Calculated properties

Pb2SnHfO6 in No. 99 was studied in GGA-PBE, where its volume per atom equals 14.4 A^3/atom.
Within HSE06@PBE, MoSeTe in No. 160 ((0001) biaxial strain, ε = +2%) is found to have a computed direct band gap of 1.580 eV.
ordered W0.5Mo0.5O3 in No. 103 ((100) biaxial strain, ε = -0.5%) was studied in CHGNet 0.3.0 (machine-learned potential), where its volume per atom equals 14.4 A^3/atom.
Within PBE+D3(BJ), W2Mo2S3Se5 in No. 156 is found to have an a of 3.229 angstrom, a c-axis length of 25.02 angstrom, a volumetric mass density of 7.722 g/cc and a mean nearest-neighbor separation of 2.469 angstrom.
Within SCAN, K3BaSe2Cl in No. 123 (remark: doubtful: it includes the strain energy of another functional's geometry) is found to have a heat of formation of -1.74 eV atom⁻¹.
Within r²SCAN, Fe6Cd4SbO12 in No. 42 is found to have a highest spin moment of any atom of 3.940 μB.
AuInSbCl in No. 160 (at a pressure of 1.5 GPa) was studied in LAK, where its D(E) averaged from about 0.2 eV below to about 0.2 eV above EF equals 0.490 states/eV per atom and its ⟨vF⟩ equals 5.704 10⁵ m/s.
Within GGA-PBE, BaFe2S4 in No. 87 ([001] axis strained uniaxially by -0.5%) (remark: doubtful: the average over energy may be far from the value at the Fermi level itself, and can even change the other way) is found to have a D(E) averaged from about 0.2 eV below to about 0.2 eV above EF of 0.797 states/eV per atom.
Within GGA-PBEsol, ordered Cd0.75Zn0.25S in No. 215 ((001) biaxial strain, ε = -0.5%) is found to have a volumetric mass density of 4.763 g/cc, a mean nearest-neighbor separation of 2.404 angstrom, a min. Zn–1NN distance of 2.338 angstrom, a maximum distance from Zn to its first-shell neighbors of 2.338 angstrom and a (001) out-of-plane strain of 0.701 %.
Within optB88-vdW, WMoS2Se2 in No. 6 is found to have a mh* (harmonic average over directions) of 0.773 m₀.
Within PET-OMat-S (machine-learned potential), Sc2AlGaN4 in No. 2 (P-1-ordered, unlike-pair fraction 80%) is found to have a bulk modulus K of 199 GPa.
Within LDA, CdZnW2O8 in No. 3 (under uniaxial strain of +3% in the [010] direction, other dimensions fixed) is found to have a mh* (harmonic average over directions) of 1.013 m₀, an energy relative to the unstrained structure of 5.302 meV per atom and a tension-positive uniaxial stress of 5.091 GPa.
FeNiB2 in No. 119 ((001) biaxial strain, ε = -1.2%) was studied in GGA-PBE, where its a equals 2.919 angstrom, its c-axis length equals 14.87 angstrom, its volumetric mass density equals 7.141 g/cc, its mean nearest-neighbor separation equals 1.958 angstrom, its min. Ni–1NN distance equals 2.125 angstrom and its maximum distance from Ni to its first-shell neighbors equals 2.202 angstrom.
GaS in No. 225 was studied in r2SCAN+D4, where its volume per atom equals 17.5 A^3/atom. Experiment gives GaS (P63/mmc) a volume of 21.57 Å³/atom (diffraction).
AuCuSn2 in No. 164 ((0001) biaxial strain, ε = +2%) was studied in GGA-PBEsol, where its volume per atom equals 21.0 A^3/atom.
Within MACE-MPA-0 (machine-learned potential), Y3ScSi6N8O6 in No. 8 is found to have a heat of formation of -2.15 eV atom⁻¹.
Nb2CSi in No. 166 was studied in r²SCAN, where its D(E) averaged from about 0.2 eV below to about 0.2 eV above EF equals 0.653 states/eV per atom and its ⟨vF⟩ equals 5.011 10⁵ m/s.
Within GGA-PBEsol, ordered Zr0.5Ti0.5O2 in No. 11 is found to have an a of 6.172 angstrom, a unit-cell edge length b of 3.620 angstrom, a c-axis length of 6.685 angstrom, a volumetric mass density of 4.954 g/cc, a mean nearest-neighbor separation of 1.903 angstrom and a lattice angle β of the conventional cell of 114.3 °. As measured, Zr0.5Ti0.5O2 (orthorhombic, Pbcn) has a density of 5.15 g/cm³ (theoretical density from unit cell).
Within MACE-MPA-0 (machine-learned potential), marcasite-type RuSb2 (remark: without LO-TO splitting) is found to have a maximum zone-center phonon frequency (no LO-TO splitting) of 229 cm⁻¹.
BaSnZr2O6 in No. 25 was studied in GGA-PBEsol, where its Debye temperature (elastic) equals 442.7 K.
Within GGA-PBEsol, ordered Sn0.125Si0.875C in No. 156 is found to have an isotropic aggregate VS of 6.463 km/s and a Debye temperature (elastic) of 954.5 K.
GeTi2O6 in No. 5 was studied in rigid-ion Morse (force field) (remark: doubtful), where its GH equals 18.61 GPa, its E_Hill equals 52.49 GPa, its Poisson's ratio (Voigt–Reuss–Hill average) equals 0.410, its polycrystalline longitudinal sound velocity equals 6.797 km/s, its isotropic aggregate VS equals 2.655 km/s and its Debye temperature (elastic) equals 339.0 K.
delta-AuSn was studied in PBE+D3, where its D(E) averaged from about 0.2 eV below to about 0.2 eV above EF equals 0.334 states/eV per atom and its ⟨vF⟩ equals 11.47 10⁵ m/s.
B12PbSi in P4/mmm was studied in PET-MAD-S 1.6 (machine-learned potential), where its heat of formation equals 0.30 eV atom⁻¹.